Simulation summary

Calculations on BiTaTe<sub>4</sub> (C2/m, #12) with MS0 (remark: doubtful: it includes the strain energy of another functional's geometry) yield a formation energy of -0.1 eV atom⁻¹.

Calculations on C<sub>4</sub>H<sub>3</sub>OsO<sub>4</sub>P (Cc, #9) (on the lattice of C4H3FeO4P) with M06-2X yield a theoretical minimum direct band gap of 6.918 eV.

With r²SCAN, we obtain for RuRh<sub>8</sub> (I4/mmm, #139) (+2% biaxial strain in the (001) plane) an average volume per atom of 14 Å3/atom.

With HSE, we obtain for SrZrTeO<sub>6</sub> (P312, #149) a theoretical energy gap of 4.6 eV.

Calculations on HfTiSSe<sub>2</sub>Te (Pm, #6) (+4.5% shear strain between [001] and [010]) with SCAN+rVV10 (remark: doubtful: the cells may differ in a second way, such as a distortion that only some of them made, so their differences needn't come from the stated change) yield a D(E) averaged from about 0.2 eV below to about 0.2 eV above E<sub>F</sub> of 0.087 states/eV per atom.

Calculations on Ba<sub>6</sub>Re<sub>2</sub>N<sub>6</sub>O (R-3, #148) (+1.6% biaxial strain in the (0001) plane) with GGA-PBEsol yield an average volume per atom of 22 Å3/atom.

Calculations on Ga<sub>3</sub>Al<sub>5</sub>N<sub>8</sub> (Pm, #6) (Pm order with 58% unlike pairs) with r²SCAN yield a formation energy of -1.3 eV atom⁻¹.

Calculations on MgMnNi2N (#123) with LDA+SOC yield a net magnetization of 0.2 μB/atom.

With r²SCAN, we obtain for LaIn<sub>3</sub> (Pm-3m, #221) a min. optical phonon freq. at Γ (imag. as negative) of 68.14 cm-1.

Calculations on BaGa2Se4 (Cccm) (+1.5% biaxial strain in the (010) plane) with r²SCAN yield a directionally averaged hole effective mass (harmonic mean) of 0.641 m_e, a strain energy of 2.559 meV atom⁻¹ and a ⟨σ<sub>∥</sub>⟩ (tension positive) of 0.950 GPa.

With GGA-PBEsol, we obtain for AlBN<sub>2</sub> (P-4m2, #115) an average volume per atom of 8 Å3/atom.

With r²SCAN, we obtain for cesium tellurate (I4/mmm, #139) (remark: without LO-TO splitting) a highest optical phonon frequency at Γ of 752 cm-1.

Calculations on Sc5AsS4 (Immm) with GGA-PBEsol yield a D(E) averaged from about 0.2 eV below to about 0.2 eV above E<sub>F</sub> of 0.445 states/eV per atom, an arithmetic mean of the Voigt and Reuss shear moduli of 59.12 GPa, an aggregate Young's modulus Y (VRH) of 149.5 GPa, a VRH Poisson's ratio of 0.264, a longitudinal wave speed c<sub>L</sub> in a polycrystal of 6.760 km/s and a v<sub>t</sub> (polycrystal) of 3.827 km/s.

With r²SCAN, we obtain for HfZrAg<sub>8</sub> (C2/m, #12) (+2.4% uniaxial strain along [100]) a D(E) averaged from about 0.2 eV below to about 0.2 eV above E<sub>F</sub> of 0.410 states/eV per atom and an applied uniaxial stress (σ > 0 for tension) of 2.149 GPa.

With LDA, we obtain for AlAuB<sub>4</sub> (P6/mmm, #191) (on the lattice of MgAuB4) a theoretical energy gap of 0.0 eV.

Calculations on KTlO (C2/m, #12) (+1.6% uniaxial strain along [100], other dimensions held) with r²SCAN yield an electron effective mass m* of 0.42 m_e.

Calculations on ReCo<sub>3</sub> (P6<sub>3</sub>/mmc, #194) with GGA-PBEsol yield an average volume per atom of 11 Å3/atom.

In experiments on CuBiS2 (emplectite, Pnma), the density is 6.38 g/cm³. With r²SCAN, we obtain for CuBiS2 (I-42d) a theoretical density of 5.778 g/cm3, a mean distance to the closest neighbouring atom of 2.417 angstrom, a lattice constant a of 5.856 angstrom and a mean distance between the bismuth site and the 4 closest atoms of 2.733 angstrom.

Calculations on Ti<sub>2</sub>BAs (Cmcm, #63) with LDA (remark: doubtful: it includes the strain energy of another functional's geometry) yield a formation energy of -0.8 eV atom⁻¹.

With PET-OMat-S (machine-learned potential), we obtain for LaIrGa5 (P4/mmm) a min. optical phonon freq. at Γ (imag. as negative) of 69.71 cm-1.

With SCAN, we obtain for SrNiRuGe<sub>2</sub> (I-4m2, #119) (remark: doubtful: it includes the strain energy of another functional's geometry) a formation energy of -0.6 eV atom⁻¹.

With r²SCAN, we obtain for Rb<sub>2</sub>KAu<sub>3</sub>Bi<sub>2</sub> (R-3m, #166) (+1.5% shear strain between [0001] and [11-20]) (remark: doubtful) a directionally averaged hole effective mass (harmonic mean) of 0.404 m_e.

In experiments on Ni0.5Pt0.5 (alloy, Fm-3m), the ordered moment is 0.28 μB (for Ni, magnetic diffuse neutron scattering). With LDA, we obtain for PtNi (Pmmn, #59) a D(E) averaged from about 0.2 eV below to about 0.2 eV above E<sub>F</sub> of 1.612 states/eV per atom, a Fermi-surface average of v<sub>F</sub> of 2.451 10⁵ m/s, a spin polarization near the Fermi level of -51.10 % and a maximum atom-resolved spin moment of 0.730 Bohr magnetons.

With rSCAN, we obtain for TiSiC2 (R3m) (R3m order with 38% unlike pairs) (remark: doubtful: it includes the strain energy of another functional's geometry) an energy measured from that of the R3m ordering with an unlike-pair fraction of 25% of 22.24 meV atom⁻¹.

With r²SCAN, we obtain for Mg<sub>4</sub>Zn<sub>3</sub>O<sub>7</sub> (R3m, #160) (-1.5% biaxial strain in the (11-20) plane) an electron effective mass m* of 0.38 m_e.

With r²SCAN, we obtain for W<sub>4</sub>Ir<sub>2</sub>PtAg (Pmm2, #25) (-1% biaxial strain in the (001) plane) a D(E) averaged from about 0.2 eV below to about 0.2 eV above E<sub>F</sub> of 0.499 states/eV per atom, a strain energy of 6.296 meV atom⁻¹ and a ⟨σ<sub>∥</sub>⟩ (tension positive) of -6.634 GPa.

Calculations on CaB<sub>2</sub>Se<sub>4</sub> (Cccm, #66) with r²SCAN yield a K<sub>0</sub> of 45 GPa.

With N12, we obtain for CdSn<sub>4</sub>Se<sub>5</sub> (I4/m, #87) (remark: doubtful: the gap is so narrow that the bands may be crossed or inverted) a theoretical minimum direct band gap of 0.241 eV.

Calculations on Co<sub>6</sub>SnTeSe (I4mm, #107) (spins ferromagnetic) with HSEsol yield a net magnetization of 0.7 μB/atom.

As measured, C3H8ClNO4 (P21/c) at ambient pressure has a volume of 9.71 Å³/atom (293 K, diffraction). Calculations on C<sub>3</sub>H<sub>8</sub>ClNO<sub>4</sub> (P2<sub>1</sub>/c, #14) (at 3 GPa) with SCAN+rVV10 yield an average volume per atom of 8 Å3/atom.

With mBEEF, we obtain for PtCuGaZn (F-43m, #216) an average volume per atom of 14 Å3/atom.

Calculations on InGa<sub>3</sub>N<sub>4</sub> (Pmm2, #25) with GGA-PBEsol yield an arithmetic mean of the Voigt and Reuss shear moduli of 88.58 GPa, an aggregate Young's modulus Y (VRH) of 226.7 GPa, a VRH Poisson's ratio of 0.280, an empirically predicted hardness H<sub>V</sub> of 13.38 GPa and a longitudinal wave speed c<sub>L</sub> in a polycrystal of 6.720 km/s.